Simulation summary

Task: estimate the Stillinger-Weber (force field) result for Cd$_2$HgZn$_3$Te$_6$ [P3m1].
Answer: frequency of the lowest Γ-point optical mode (negative values denote imaginary frequencies) 23.06 cm^-1

Task: estimate the WC result for vanadyl phosphate [C2/c].
Answer: atomic volume 11.3 Å³ per atom
In the lab, VPO5 (Pnma) shows a volume of 11.87 Å³/atom (diffraction).

Task: estimate the PET-OMat-S (machine-learned potential) result for TaTiN [P4/nmm] (-0.5% biaxial strain in the (100) plane).
Answer: atomic volume 12.8 Å³ per atom

Task: estimate the DFT (r2SCAN) result for IrPtGe$_2$ [Pmn2$_1$] (at 6 GPa).
Answer: atomic volume 15.4 Å³ per atom

Task: estimate the DFT (PBEsol) result for MgCd$_2$PAs [P3m1] (+1.2% uniaxial strain along [11-20]).
Answer: strain energy per atom 0.499 meV per atom and σ (uniaxial, tension positive) 0.721 GPa

Q: What does DFT (PBE) give for ordered Mg$_{0.5}$Zn$_{0.5}$ [P$\bar{6}$m2] (-0.75% biaxial strain in the (0001) plane)?
A: The density of states within about 0.2 eV of the Fermi energy is 0.291 states/eV per atom and the mean carrier speed at the Fermi energy is 10.82 10⁵ m/s.

Q: What does rev-vdW-DF2 give for ordered W$_{0.5}$Mo$_{0.5}$Te$_2$ [P$\bar{6}$m2] (at 6 GPa) (remark: doubtful)?
A: The m$_h$* (harmonic average over directions) is 0.604 m0.

Q: What does DFT (PBEsol) give for ordered Si$_{0.25}$Ge$_{0.75}$C [P$\bar{4}$3m] (+3% biaxial strain in the (111) plane)?
A: The frequency of the lowest Γ-point optical mode (negative values denote imaginary frequencies) is 206.3 cm^-1, the mean electronic dielectric constant ε$_∞$ is 8.149 and the long-wavelength index of refraction (isotropic average) is 2.855.

Task: estimate the DFT (LDA) result for BaSnO$_2$ [P4mm] (remark: without LO-TO splitting).
Answer: highest phonon wavenumber at q = 0 (without LO–TO splitting) 344 cm^-1

Task: estimate the PET-OMAD-S (machine-learned potential) result for wurtzite magnesium sulfide.
Answer: bulk modulus B 56 GPa
Experimentally, MgS (Fm-3m) has a bulk modulus of 78.9 GPa.

Task: estimate the DFT (PBE) result for NaBiTi2O6 [P4mm] (+1.5% biaxial strain in the (001) plane).
Answer: m$_h$* (harmonic average over directions) 1.593 m0

Q: What does HSE06@PBE give for CdHgZn$_2$Te$_4$ [Cm] (+3% uniaxial strain along [010], other dimensions held)?
A: The calculated VBM–CBM gap is 0.91 eV.

Task: estimate the DFT (r2SCAN) result for HfNbS$_4$ [P$\bar{4}$m2].
Answer: density of states within about 0.2 eV of the Fermi energy 0.733 states/eV per atom

Task: estimate the DFT (r2SCAN) result for ScLuAl$_2$O$_6$ [Pmma] (at 6 GPa).
Answer: calculated VBM–CBM gap 4.29 eV

Task: estimate the DFT (LDA) result for TiCrC$_2$ [R$\bar{3}$m] (-0.8% biaxial strain in the (11-20) plane).
Answer: density of states within about 0.2 eV of the Fermi energy 0.494 states/eV per atom and mean carrier speed at the Fermi energy 2.831 10⁵ m/s

Q: What does mBJ give for zinc-blende GaSb [F-43m] (-4.5% biaxial strain in the (111) plane)?
A: The calculated VBM–CBM gap is 0.59 eV.
Experiment gives unstrained GaSb (F-43m) a band gap of 0.73 eV (298 K).

Task: estimate the DFT (PBE) result for AlBNAs [P3m1] (remark: doubtful: it includes the strain energy of another functional's geometry).
Answer: heat of formation 0.07 eV per atom

Q: What does MACE-MPA-0+D3(BJ) (machine-learned potential) give for BaSrHf₂O₆ [Fm-3m] (-1.2% biaxial strain in the (001) plane)?
A: The strain energy per atom is 4.999 meV per atom and the direction-averaged in-plane stress σ$_{ip}$ (positive for tension) is -4.796 GPa.

Q: What does DFT (r2SCAN) give for Zn$_3$BiFeO$_6$ [Cm]?
A: The calculated E$_g$ sampled on the k-grid (possibly larger than the full-zone gap, set to 0 when less than 0.1 eV) is 0.69 eV.

Task: estimate the DFT (PBEsol) result for CaMgNH [C2] (remark: doubtful).
Answer: m$_h$* (harmonic average over directions) 1.117 m0

Q: What does DFT (PBE) give for γ-silicon nitride?
A: The calculated E$_g$^dir is 3.410 eV.
When it is measured, the band gap is 4.8 eV (cubic spinel, powder, soft X-ray absorption and emission spectroscopy).

Task: estimate the DFT (PBEsol) result for AlInAs2 [P3m1].
Answer: heat of formation -0.12 eV per atom

Q: What does DFT (r2SCAN) give for ordered In$_{0.5}$Al$_{0.5}$Sb [R3m] (+2.25% shear strain between [1-100] and [0001])?
A: The frequency of the lowest Γ-point optical mode (negative values denote imaginary frequencies) is 42.29 cm^-1.

Task: estimate the PET-MAD-S 1.6 (machine-learned potential) result for Cs$_2$NaBr$_3$ [P$\bar{3}$m1] (on the lattice of Cs2NaCl3) (remark: without LO-TO splitting).
Answer: highest phonon wavenumber at q = 0 (without LO–TO splitting) 177 cm^-1